* CdZn4S5 in R3m, on the lattice of CdZn4Se5: LDA calculated Eg (direct) 1.029 eV; vs experiment: CdZn4S5 (alloy, F-43m): band gap = 3.25 eV (film, 190 nm, optical absorption)
* zinc-blende HgSe, ε_biax = -1% in the (111) plane: r²SCAN (remark: without LO-TO splitting) ω_max(Γ) 120 cm-1; vs experiment: unstrained HgSe (F-43m): highest zone-centre phonon = 132 cm⁻¹ (far-infrared reflectivity)
* rhombohedral ordered In0.25Al0.75P0.5Sb0.5 in R3m, ε_biax = +1.5% in the (0001) plane: HSE lattice strain perpendicular to the (0001) planes -0.760 %
* tetragonal MgY2Cu in P4/mmm: optB88-vdW calculated VBM–CBM gap 0.00 eV
* orthorhombic SiC in Pnnm, under 9 GPa pressure: LDA V/N 10.2 Å^3/atom; vs experiment: SiC (R3m) at ambient pressure: volume = 10.33 Å³/atom (diffraction)
* triclinic ordered Pt5Sn0.5Ge0.5 in P-1: GGA-PBEsol V/N 15.4 Å^3/atom
* tetragonal PtCu2Ga in P4/mmm: MACE-MPA-0 (machine-learned potential) polycrystalline shear modulus in the Voigt-Reuss-Hill approximation 52.85 GPa, Hill Young's modulus EH 143.0 GPa, elastic stiffness c11 204.4 GPa, elastic stiffness c12 152.1 GPa, elastic stiffness c13 131.6 GPa, elastic stiffness c33 220.5 GPa
* hexagonal MgPd5 in P-62m, lattice fixed to that of RuPd5: r²SCAN (remark: without LO-TO splitting) ω_max(Γ) 271 cm-1
* trigonal ordered In0.5Al0.5As0.25Sb0.75 in P3m1: PBEsol+SOC formation energy -0.12 eV/atom
* Na2HfBrI5 in I4mm: r²SCAN (remark: without LO-TO splitting) ω_max(Γ) 204 cm-1
* L12 ZrAl3 in Pm-3m: GGA-PBEsol V/N 16.8 Å^3/atom; vs experiment: ZrAl3 (I4/mmm): volume = 17.34 Å³/atom (diffraction)
* AlB2N3 in Cmc21, at 4 GPa: MN12-SX calculated Eg (direct) 6.300 eV
* tetragonal Pd5Pt in P4/mmm: r²SCAN cell length a 2.765 Å, lattice constant c 11.75 Å, density 13.44 g/cm3, nearest-neighbor distance averaged over all atoms 2.764 Å
* TiMoS3Se in P3m1, +1.5% uniaxial strain along [11-20]: rVV10 (remark: without LO-TO splitting) ω_max(Γ) 394 cm-1
* Fr3CsBr4I4 in Amm2: GGA-PBEsol formation energy -1.25 eV/atom
* trigonal Mg3Hg3S4Te2 in P3m1: GGA-PBEsol bulk modulus 49 GPa
* orthorhombic Mn3FeNi2Ge2 in Fmmm: MACE-MPA-0 (machine-learned potential) bulk modulus 129 GPa
* monoclinic Hf2InN2 in P2/m: rVV10 formation energy -1.05 eV/atom
* face-centered cubic Al, -2.4% [111] uniaxial strain: PET-OMat-S (machine-learned potential) E(ε) − E(0) 2.497 meV/atom, uniaxial tensile stress (negative in compression) -2.001 GPa
* tetragonal W4RhAl5 in P4/m, lattice fixed to that of Ru4RhAl5: LDA density of states N(E) averaged over approximately EF ± 0.2 eV 0.571 states/eV per atom
* CsNbO3 in R3m, on the lattice of TlNbO3: HSE calculated Eg (direct) 4.547 eV
* trigonal LaInCN2O2 in P3m1: GGA-PBEsol (remark: doubtful) directionally averaged hole effective mass (harmonic mean) 1.637 mₑ
* tetragonal Sc2HfInC in P4/mmm, +0.5% [110] uniaxial strain: r²SCAN mean transverse strain ε_trans -0.088 %
* cubic Ba2RhTaO6 in Fm-3m: r²SCAN formation energy -2.74 eV/atom
* orthorhombic Y2Sc2AlN5 in Immm: GGA-PBEsol ΘD (elastic) 717.0 K
* YCuS2 in P3m1: HSE lowest Γ-point phonon frequency excluding acoustic modes (imaginary reported as negative) 78.93 cm-1
* La2SbO2 in I4/mmm: GGA-PBEsol density of states N(E) averaged over approximately EF ± 0.2 eV 0.173 states/eV per atom, Drude ħω_p (rms average over x, y and z) 4.020 eV, ħω_p,ab 4.921 eV, c-axis Drude plasma frequency 0.218 eV, direction-averaged ρλ 27.09 10⁻¹⁶ Ω m², product of resistivity and electron mean free path in the ab plane 18.08 10⁻¹⁶ Ω m²
* tetragonal Sr2SiO4 in I4/mmm: HSE calculated Eg (direct) 6.261 eV
* cubic PdAuIn2 in Fm-3m: LDA bulk modulus 130 GPa
* tetragonal InZn5 in P4/mmm: GGA-PBEsol V/N 16.1 Å^3/atom
* rhombohedral Pb2LaTaO6 in R-3: HSE density 8.842 g/cm3, nearest-neighbor distance averaged over all atoms 2.142 Å, cell length a 6.207 Å, lattice constant c 14.02 Å, mean distance d_avg of the 6 nearest atoms from the Pb site 2.570 Å
* monoclinic Cd2MnI5Cl in Cm, -1.5% [100] uniaxial strain: rVV10 lowest Γ-point phonon frequency excluding acoustic modes (imaginary reported as negative) 31.46 cm-1